Simulation summary

Compound  Symmetry  Functional  Volume per atom [Å^3/atom]  expt.
CuNbO3  C2/m, monoclinic  hybrid DFT (HSE06)  14.1  volume 13.54 Å³/atom (diffraction)
ScNbGe  P-62m, hexagonal  DFT (r2SCAN)  18.9  -